At the r2SCAN level, NaAg3HfS4 (P-43m) shows a harmonic average of the effective mass of holes over crystal directions of 0.765 m₀, a G_VRH of 12.61 GPa, a VRH-averaged elastic modulus E of 33.73 GPa, an elastic tensor component C11 of 61.99 GPa and an elastic tensor component C12 of 20.86 GPa. At the PBEsol level, Cu3AuS2 (R32) shows a harmonic average of the effective mass of holes over crystal directions of 1.200 m₀, a G_VRH of 8.50 GPa, a VRH-averaged elastic modulus E of 24.53 GPa, an elastic tensor component C11 of 122.5 GPa and an elastic tensor component C12 of 92.33 GPa. According to mTASK, Br2 Cs1 Na1 (No. 129) (+1.5% biaxial (001) strain at constant perpendicular cell length) (remark: doubtful) has a harmonic average of the effective mass of holes over crystal directions of 1.681 m₀. According to AM05, lanthanum lutetium oxide (LaLuO₃) (No. 156) (ε_[112̄0] = -1.5%, uniaxial) has a harmonic average of the effective mass of holes over crystal directions of 1.108 m₀. At the HSE06 level, Cs6RbKHg4P4 (Cm) (remark: doubtful) shows a harmonic average of the effective mass of holes over crystal directions of 1.436 m₀. According to r²SCAN+D3(BJ), C₁₆H₄Cl₄N₄ (No. 2) (biaxial ε_∥ = -0.5%, (010) plane) (remark: doubtful) has a harmonic average of the effective mass of holes over crystal directions of 1.266 m₀. According to r²SCAN+D3(BJ), C₅H₁₃Cl₃N₂Zn (No. 4) (remark: doubtful: the cell isn't fully relaxed) has a harmonic average of the effective mass of holes over crystal directions of 3.652 m₀. As measured, WS2 (single layer, P63/mmc) has a hole mass of 0.39 m_e (monolayer, film, 300 K, parabolic fit of ARPES bands). At the r2SCAN level, 3R-tungsten(IV) sulfide (No. 160) (+4.5% [11̄00]/[112̄0] shear strain) shows a harmonic average of the effective mass of holes over crystal directions of 0.707 m₀. According to SCAN, O4 Pb1 Pt1 (No. 109) (remark: doubtful) has a harmonic average of the effective mass of holes over crystal directions of 2.371 m₀. According to PBEsol, S1 Se4 Te1 Zn6 (No. 156) has a harmonic average of the effective mass of holes over crystal directions of 0.268 m₀. According to r2SCAN, Mg1 Mn1 O6 Sn2 (No. 146) (remark: doubtful) has a harmonic average of the effective mass of holes over crystal directions of 2.816 m₀. At the r2SCAN level, ZnAc2O4 (I4/mmm) (-0.5% biaxial strain in the (001) plane) shows a harmonic average of the effective mass of holes over crystal directions of 0.699 m₀, an elastic strain energy of 0.676 meV per atom and an average in-plane normal stress (+ tensile, − compressive) of -1.312 GPa. At the HSE06+D3(BJ) level, C₄H₅N₃O₅ (No. 2) (biaxial ε_∥ = -1.2%, (001) plane) (remark: doubtful) shows a harmonic average of the effective mass of holes over crystal directions of 3.953 m₀. According to PBEsol, Tl4MnSnF12 (R-3m) (+1% biaxial strain in the (0001) plane) has a harmonic average of the effective mass of holes over crystal directions of 2.494 m₀, a largest local spin magnetic moment μ_spin of 2.680 Bohr magnetons, an elastic strain energy of 0.002 meV per atom and an average in-plane normal stress (+ tensile, − compressive) of 0.260 GPa. At the SG4 level, Ba2 Bi1 K1 O5 (No. 71) (biaxial ε_∥ = -1.5%, (010) plane) (remark: doubtful) shows a harmonic average of the effective mass of holes over crystal directions of 1.776 m₀. At the rVV10 level, C₂₆H₈Br₂F₁₄N₂O₄ (No. 2) (remark: doubtful) shows a harmonic average of the effective mass of holes over crystal directions of 4.206 m₀. According to mBEEF, As1 Ba4 I1 Te2 (No. 139) has a harmonic average of the effective mass of holes over crystal directions of 0.655 m₀. At the rVV10 level, C₆H₆BrN (No. 11) (at a pressure of 3 GPa) (remark: doubtful) shows a harmonic average of the effective mass of holes over crystal directions of 2.749 m₀. At the LDA level, C₂₂H₁₄N₂ (No. 14) (at a pressure of 2 GPa) shows a harmonic average of the effective mass of holes over crystal directions of 1.958 m₀. At the r2SCAN level, Cs2 Hg1 Se2 (No. 12) (biaxial ε_∥ = +2.4%, (001) plane) shows a harmonic average of the effective mass of holes over crystal directions of 1.198 m₀, an elastic strain energy of 3.792 meV per atom and an average in-plane normal stress (+ tensile, − compressive) of 0.587 GPa. At the r2SCAN level, Al3 Ga1 P7 Y3 (No. 160) (with the lattice vectors of In₃GaAl₃P₇) (remark: doubtful) shows a harmonic average of the effective mass of holes over crystal directions of 2.247 m₀. At the r2SCAN level, Cd1 Mg3 P3 Rb1 (No. 25) (remark: doubtful) shows a harmonic average of the effective mass of holes over crystal directions of 0.909 m₀. At the HSE06 level, Rb3K2LiP2 (R-3m) (remark: doubtful) shows a harmonic average of the effective mass of holes over crystal directions of 1.669 m₀. According to MS-PBEl, vacancy-ordered double perovskite rubidium chloroplatinate (biaxial ε_∥ = +1%, (001) plane) (remark: doubtful) has a harmonic average of the effective mass of holes over crystal directions of 2.821 m₀.